Calculated properties

Task: estimate the MACE-MPA-0 (machine-learned potential) result for L10 CoPt in P4/mmm.
Answer: volume 13.5 Å³/atom
As measured, it has a volume of 13.34 Å³/atom (diffraction).

Q: What does r2SCAN give for MgAg2 in C2/c?
A: The volume is 17.7 Å³/atom.